First-principles data

Task: estimate the GLLB-SC result for monoclinic ordered Ga0.25Al0.75N (space group #6) (Pm order with 38% unlike pairs).
Answer: calculated energy band gap 5.46 eV
In experiments on Ga0.25Al0.75N (alloy, P63mc), the band gap is 5.2 eV (film, doped, 295 K, photoluminescence).